First-principles data

[r²SCAN] cubic InLiCs2Cl6 (space group No. 225), neutral V_Cs, 30-atom cell (remark: doubtful: the moment doesn't fit the electron count, so bands are partly filled on this k-mesh): total magnetization of the cell = 0.629 Bohr magnetons, highest spin magnetic moment among all atomic sites = 0.073 Bohr magnetons
[GGA-PBEsol] ZnSiP2 (space group R3m): lattice parameter along the a axis = 3.770 angstrom, lattice parameter c = 18.38 angstrom, density = 3.422 g/cm³, mean nearest-neighbour distance = 2.244 angstrom, minimum nearest-neighbour distance = 2.173 angstrom; vs expt.: ZnSiP2 (I-42d): density = 3.39 g/cm³ (X-ray)
[LDA] orthorhombic NiZrGe2 (100) surface (space group No. 31), 3.9 Å film: electronic density of states near the Fermi level (within about 0.2 eV) = 0.612 states/eV per atom
[GGA-PBEsol] rhombohedral PbSrF4 (space group No. 166): average volume per atom = 16.5 A^3/atom
[GGA-PBEsol] Na3S2O (space group P3): average volume per atom = 19.1 A^3/atom
[GGA-PBE] monoclinic CsK3Ag2SbBi (space group No. 6): heat of formation = -0.37 eV/atom
[PBE+D3(BJ)] zinc-blende AlAs (space group F-43m), neutral As vacancy, 32-atom cell, Al-rich (remark: doubtful: it includes the strain energy of another functional's geometry): formation energy = 3.66 eV
[r²SCAN] LiYHfZr (space group P3m1), neutral Li-on-Zr antisite, 36-atom cell, from the pure elements (remark: doubtful: it includes the strain energy of another functional's geometry): formation energy = 0.79 eV
[HSE06@PBE] BN (space group P-6m2), sheet, 4 layers (remark: doubtful): ionization potential (IP) = 6.67 eV
[GGA-PBEsol] rhombohedral GaTlZnO4 (11-20) surface (space group No. 160), 6.8 Å film: mean nearest-neighbour distance = 1.953 angstrom, film thickness (nucleus to nucleus) = 5.485 angstrom, minimum nearest-neighbour distance = 1.845 angstrom
[revPBE+D3] monoclinic ordered BeCd0.5Zn0.5Te1.5Se0.5 (space group No. 8): effective mass of electrons = 0.19 m_0
[GGA-PBEsol] rhombohedral Bi2AgCoY2 (11-20) surface (space group No. 160), 9.3 Å film: E_surf = 1.07 J/m²
[rev-vdW-DF2] trigonal MnI2 (space group No. 164), free-standing 2D crystal, 1 layer (remark: not the ground state): EA = 4.61 eV
[GGA-PBEsol] cubic PbCsCl3: average volume per atom = 35.4 A^3/atom; vs expt.: volume = 35.22 Å³/atom (diffraction)
[GGA-PBEsol] cubic TiCo (110) surface (space group No. 221), 12.5 Å film: electronic density of states near the Fermi level (within about 0.2 eV) = 0.951 states/eV per atom
[PET-OMat-S (machine-learned potential)] trigonal ordered Mg0.5Cd0.5Te (11-20) surface (space group No. 156), 4.6 Å film: E_surf = 0.20 J/m²
[GGA-PBE] monoclinic Hf2CN (space group No. 5), Se_C (site 3 of 3), 1 in 9 (remark: doubtful): ΔE_sub = 2.88 eV
[PET-OMAD-S (machine-learned potential)] rhombohedral SnPb4SeTe4 (11-20) surface (space group No. 160), 9.1 Å film: E_surf = 0.29 J/m²
[GGA-PBE] tetragonal Pt2LaGeSi (100) surface (space group No. 129), 6.5 Å film: electronic density of states near the Fermi level (within about 0.2 eV) = 0.630 states/eV per atom
[GGA-PBE] Pb3SnSe4 (space group R-3m): lattice parameter along the a axis = 4.369 angstrom, lattice parameter c = 42.84 angstrom
[HSE06@PBE] cubic BaCl2 (111) surface (space group No. 225), 8.4 Å film: calculated band-gap energy = 6.61 eV
[r²SCAN] TiSi2-type TiGe2 (010) surface, 6.5 Å film (remark: doubtful: it includes the strain energy of another functional's geometry): E_surf = 1.24 J/m²
[LDA] Ti2GeSiO8 (space group C2): average volume per atom = 18.8 A^3/atom
[GGA-PBE] orthorhombic TeO2 (010) surface (space group No. 19), 7.4 Å film (remark: doubtful: it includes the strain energy of another functional's geometry): E_surf = 0.41 J/m²